crystal, space group, method, remark, result, experiment
CsVAs2S7, "C2, monoclinic", DFT-HSE06, -, ρ 2.939 g/cm^3; ⟨d_NN⟩ 2.319 Å; lattice parameter a 8.913 Å; b-axis lattice constant 9.972 Å; lattice constant c 7.150 Å; β (conventional cell) 97.06 degrees, -
Y8Ge3Se5, "R-3m, rhombohedral", DFT-PBEsol, -, ρ 5.776 g/cm^3; ⟨d_NN⟩ 2.848 Å; lattice parameter a 8.133 Å; lattice constant c 19.93 Å; mean Y–neighbor distance (6 nearest neighbors) 2.877 Å, -
NiAg7Al8, "Pm-3m, cubic", DFT-r2SCAN, -, ρ 6.834 g/cm^3; ⟨d_NN⟩ 2.668 Å; lattice parameter a 6.301 Å; mean Ni–neighbor distance (8 nearest neighbors) 2.606 Å; mean Ag–neighbor distance (8 nearest neighbors) 2.748 Å, -
Ag14MnAu, "P-1, triclinic", DFT-r2SCAN, -, ρ 10.63 g/cm^3; ⟨d_NN⟩ 2.877 Å; lattice parameter a 5.026 Å; b-axis lattice constant 5.771 Å; lattice constant c 10.47 Å; mean Au–neighbor distance (12 nearest neighbors) 2.896 Å, -
Sc8Pt4Cu2ZnCd, "P2/m, monoclinic", DFT-r2SCAN, -, ρ 8.344 g/cm^3; ⟨d_NN⟩ 2.806 Å; lattice parameter a 8.072 Å; b-axis lattice constant 4.670 Å; lattice constant c 8.083 Å; β (conventional cell) 109.3 degrees, -
Al3GaBi4S8, "P-1, triclinic", DFT-PBEsol, -, ρ 5.920 g/cm^3; ⟨d_NN⟩ 2.493 Å; lattice parameter a 7.021 Å; b-axis lattice constant 7.026 Å; lattice constant c 8.402 Å; mean Al–neighbor distance (6 nearest neighbors) 2.407 Å, -
Sc5SiS4, "I4/m, tetragonal", DFT-r2SCAN, -, ρ 3.458 g/cm^3; ⟨d_NN⟩ 2.611 Å; lattice parameter a 8.338 Å; lattice constant c 5.265 Å; mean S–neighbor distance (6 nearest neighbors) 2.641 Å, -
Ba2Sr2RhAu, "P-4m2, tetragonal", DFT-r2SCAN, -, ρ 5.600 g/cm^3; ⟨d_NN⟩ 3.143 Å; lattice parameter a 5.357 Å; lattice constant c 7.746 Å; mean Sr–neighbor distance (10 nearest neighbors) 3.632 Å; mean Ba–neighbor distance (10 nearest neighbors) 3.636 Å, -
Cu2ZnIn2Se4S, Cm, DFT-r2SCAN, -, ρ 5.438 g/cm^3; ⟨d_NN⟩ 2.410 Å; lattice parameter a 21.08 Å; b-axis lattice constant 4.060 Å; lattice constant c 5.706 Å; β (conventional cell) 105.7 degrees, -
Ga8Si3GeO4, "C2, monoclinic", DFT-r2SCAN, -, ρ 4.840 g/cm^3; ⟨d_NN⟩ 2.149 Å; lattice parameter a 7.126 Å; b-axis lattice constant 10.52 Å; lattice constant c 7.129 Å; β (conventional cell) 90.14 degrees, -
antifluorite dipotassium hexabromorhenate, -, DFT-PBEsol, not the ground state, ρ 4.492 g/cm^3; ⟨d_NN⟩ 2.757 Å; lattice parameter a 10.32 Å; mean K–neighbor distance (12 nearest neighbors) 3.650 Å, "density 4.4 g/cm³ (J1_1 type, X-ray density), a = 10.387 Å (K2PtCl6 type, X-ray powder diffraction)"
B2Al8P2SbAs7, "Pm, monoclinic", DFT-r2SCAN, -, ρ 3.699 g/cm^3; ⟨d_NN⟩ 2.345 Å; lattice parameter a 6.774 Å; b-axis lattice constant 3.901 Å; lattice constant c 16.22 Å; β (conventional cell) 97.99 degrees, -
Ti2TlInSn2, "Pm, monoclinic", DFT-r2SCAN, -, ρ 8.513 g/cm^3; ⟨d_NN⟩ 2.913 Å; mean In–neighbor distance (12 nearest neighbors) 3.171 Å; mean Tl–neighbor distance (12 nearest neighbors) 3.171 Å, -
Ni6InPdSn3Sb, "Pmm2, orthorhombic", DFT-r2SCAN, -, ρ 8.800 g/cm^3; ⟨d_NN⟩ 2.563 Å; lattice parameter a 4.351 Å; b-axis lattice constant 5.133 Å; lattice constant c 8.883 Å; mean In–neighbor distance (6 nearest neighbors) 2.641 Å, -
SrLaPd2As2, Imm2, DFT-r2SCAN, -, ρ 7.102 g/cm^3; ⟨d_NN⟩ 2.750 Å; lattice parameter a 4.335 Å; b-axis lattice constant 16.86 Å; lattice constant c 7.542 Å; mean La–neighbor distance (12 nearest neighbors) 3.269 Å, -
Co10MoWSi8, "I4/mmm, tetragonal", DFT-PBEsol, -, ρ 8.392 g/cm^3; ⟨d_NN⟩ 2.380 Å; lattice parameter a 3.793 Å; lattice constant c 30.08 Å; mean W–neighbor distance (12 nearest neighbors) 2.668 Å; mean Mo–neighbor distance (12 nearest neighbors) 2.668 Å, -
BeZnTeS, "Cm, monoclinic", DFT-PBEsol, -, ρ 4.724 g/cm^3; ⟨d_NN⟩ 2.263 Å; lattice parameter a 12.83 Å; b-axis lattice constant 3.881 Å; lattice constant c 6.714 Å; β (conventional cell) 100.2 degrees, -
CsRbPdH4, "P-4n2, tetragonal", DFT-r2SCAN, -, ρ 3.406 g/cm^3; ⟨d_NN⟩ 2.056 Å; lattice parameter a 6.054 Å; lattice constant c 8.749 Å; mean Cs–neighbor distance (8 nearest neighbors) 3.087 Å; mean Rb–neighbor distance (8 nearest neighbors) 3.087 Å, -
Al4GaN3As2, P1, DFT-HSE06, -, ρ 4.236 g/cm^3; ⟨d_NN⟩ 2.021 Å; lattice parameter a 4.892 Å; b-axis lattice constant 5.907 Å; lattice constant c 6.001 Å; mean Ga–neighbor distance (2 nearest neighbors) 2.030 Å, -
K3Ag3As2, R-3m, DFT-HSE06, -, ρ 4.301 g/cm^3; ⟨d_NN⟩ 2.904 Å; lattice parameter a 6.065 Å; lattice constant c 21.48 Å; mean Ag–neighbor distance (2 nearest neighbors) 2.553 Å, "a = 5.99, c = 21.35 Å (diffraction)"
BaSrMg2In6, "C222, orthorhombic", DFT-r2SCAN, -, ρ 5.562 g/cm^3; ⟨d_NN⟩ 3.049 Å; lattice parameter a 6.738 Å; b-axis lattice constant 12.65 Å; lattice constant c 6.740 Å; mean Sr–neighbor distance (16 nearest neighbors) 3.810 Å, -
ordered MgAs0.75P1.25, "P1, triclinic", DFT-r2SCAN, -, ρ 2.702 g/cm^3; ⟨d_NN⟩ 2.352 Å; lattice parameter a 5.375 Å; b-axis lattice constant 5.458 Å; lattice constant c 9.990 Å; mean P–neighbor distance (2 nearest neighbors) 2.263 Å, -
K2Mg2CuAgSe4, "P-1, triclinic", DFT-PBEsol, -, ρ 3.929 g/cm^3; ⟨d_NN⟩ 2.607 Å; lattice parameter a 5.795 Å; b-axis lattice constant 6.360 Å; lattice constant c 7.506 Å; mean Cu–neighbor distance (2 nearest neighbors) 2.244 Å, -
HfTi2S6, C2/m, r2SCAN+D3(BJ), -, ρ 4.273 g/cm^3; ⟨d_NN⟩ 2.428 Å; lattice parameter a 12.99 Å; b-axis lattice constant 3.487 Å; lattice constant c 8.335 Å; β (conventional cell) 106.1 degrees, -